Calculated properties

Eu3GaO (Pm-3m) by SevenNet-0 (machine-learned potential) (remark: without LO-TO splitting) => top zone-centre optical mode 140 cm^-1
Cd₅HgS₂Se₄ (P3m1, No. 156) by PET-OMat-S (machine-learned potential) (remark: without LO-TO splitting) => top zone-centre optical mode 270 cm^-1
B₂NP (P6̄m2, No. 187) by LDA (remark: without LO-TO splitting) => top zone-centre optical mode 1374 cm^-1
KMgYN₂ (P4̄m2, No. 115), at 4 GPa by PBEsol (remark: without LO-TO splitting) => top zone-centre optical mode 542 cm^-1
ordered Si₀.₅Ge₀.₂₅Sn₀.₂₅ (R3m, No. 160) by PBEsol (remark: without LO-TO splitting) => top zone-centre optical mode 431 cm^-1
antifluorite Li₂Te (Fm3̄m, No. 225), uniaxially strained by +0.75% along [001] by PBE (remark: without LO-TO splitting) => top zone-centre optical mode 296 cm^-1
ordered Sc₀.₅Ga₀.₅N (P4/mmm, No. 123) by PBEsol (remark: without LO-TO splitting) => top zone-centre optical mode 550 cm^-1
zincblende HgSe (F4̄3m, No. 216), (001) plane strained biaxially by +4.5% by PBEsol (remark: without LO-TO splitting) => top zone-centre optical mode 123 cm^-1 [experiment: unstrained HgSe (F-43m): highest zone-centre phonon 133 cm⁻¹ (90 K, Raman scattering)]